Calculated properties

At the HISS+SOC level, the (001) CrLa2O6 surface (space group C2/c, #15) (8.0 Å thick film) shows a theoretical minimum direct band gap of 4.121 eV. When bulk CrLa2O6 (C2/c) is measured, the band gap is 2.39 eV (powder, diffuse reflectance absorption edge).